Calculated properties

compound & space group & case & experiment & theory & remark & result \\
\hline
Cu3TeS3Cl & R3m & +1% biaxial strain in the (11-20) plane, other dimensions held & unstrained Cu3TeS3Cl (R3m): highest zone-centre phonon 359 cm⁻¹ (powder, Raman) & DFT (PBE) & without LO-TO splitting & top optical phonon 327 cm⁻¹ \\
cubic CsRbNaScF$_6$ & F$\bar{4}$3m, no. 216 & - & - & PBE0 & - & theoretical band gap 10.26 eV \\
rhombohedral Li$_3$Fe$_3$PdO$_8$ & R$\bar{3}$m, no. 166 & - & - & revTPSS & - & largest spin moment on one atom 4.027 μB \\
kagome LuMn6Sn6 & P6/mmm & spins ferromagnetic & - & DFT-LDA & - & net moment 0.96 μB per atom \\
trigonal ordered Sc$_{0.5}$In$_{0.5}$N & P3m1, no. 156 & - & - & DFT (PBEsol) & - & volume 11.8 Å³ per atom \\
body-centered cubic Rb & - & +3% uniaxial strain along [001], other dimensions held & - & WC & - & density of states within about 0.2 eV of the Fermi level 0.892 states/eV per atom; mean Fermi velocity 7.344 10⁵ m/s \\
trigonal ordered W$_{0.5}$Mo$_{0.5}$S$_{0.5}$Te$_{1.5}$ & P3m1, no. 156 & - & - & DFT (PBE) & doubtful: it includes the strain energy of another functional's geometry & energy of formation -0.29 eV per atom \\
orthorhombic CsCdFeF$_6$ & Imma, no. 74 & - & - & PBE+U & - & net moment 0.00 μB per atom \\
trigonal ordered Ga$_{0.375}$Al$_{0.625}$As & P3m1, no. 156 & -2.4% biaxial strain in the (11-20) plane & - & r2SCAN meta-GGA & - & volume 22.1 Å³ per atom \\
PrAlO3 & R-3c & - & - & DFT (PBEsol) & - & largest spin moment on one atom 1.893 μB \\
orthorhombic InAlAsBi & Pmm2, no. 25 & - & - & DFT (PBE) & - & bulk modulus 43 GPa \\
TaNbSe5 & Amm2 & at 1 GPa & - & DFT (PBEsol) & - & longest distance from Se to its first shell of neighbours 2.634 Å; change in volume -1.582 % \\
orthorhombic AgInPBr & I2$_1$2$_1$2$_1$, no. 24 & - & - & HSEsol & - & theoretical smallest direct gap 1.268 eV \\
Pd8Ge3Si & Pmm2 & - & - & r2SCAN meta-GGA & - & volume 14.8 Å³ per atom \\
AgInAu2Sn & P3m1 & at 2 GPa & - & DFT (PBE) & - & density of states within about 0.2 eV of the Fermi level 0.333 states/eV per atom \\
trigonal ordered W$_{0.5}$Mo$_{0.5}$SSe & P3m1, no. 156 & +1.5% biaxial strain in the (0001) plane, other dimensions held & - & optB86b-vdW & doubtful: it includes the strain energy of another functional's geometry & energy relative to the unstrained cell -0.725 meV/atom \\
MoPt2 & Immm & -1.2% biaxial strain in the (001) plane & unstrained MoPt2 (Immm): volume 14.77 Å³/atom (diffraction) & DFT (PBE) & - & volume 15.1 Å³ per atom \\
orthorhombic ordered SnHf$_{0.5}$Ti$_{0.5}$O$_3$ & Pmm2, no. 25 & - & - & DFT (PBE) & without LO-TO splitting & top optical phonon 760 cm⁻¹ \\
orthorhombic HFeO$_2$ & Pmn2$_1$, no. 31 & +2.25% shear strain between [100] and [001] & - & MACE-MPA-0 (machine-learned potential) & - & energy relative to the unstrained cell 0.747 meV/atom; shear stress 1.218 GPa \\
tetragonal Na$_2$TiWO$_6$ & P4/mmm, no. 123 & - & - & WC & - & theoretical band gap 0.00 eV \\
BaCaNI & Pmm2 & - & - & DFT (PBEsol) & - & longest distance from N to its first shell of neighbours 2.537 Å \\
tetragonal LiLaW$_2$S$_8$ & I$\bar{4}$, no. 82 & - & - & DFT (PBEsol) & - & mean electron mass 0.98 electron masses \\
trigonal CoAgCu & P3m1, no. 156 & - & - & DFT (PBEsol) & - & volume 13.0 Å³ per atom \\
rhombohedral BaTiO$_3$ & R3m, no. 160 & -0.5% uniaxial strain along [0001] & unstrained BaTiO3 (P4mm): smallest direct gap 3.05 eV (298 K, optical absorption) & PBEsol0 & - & theoretical smallest direct gap 5.185 eV \\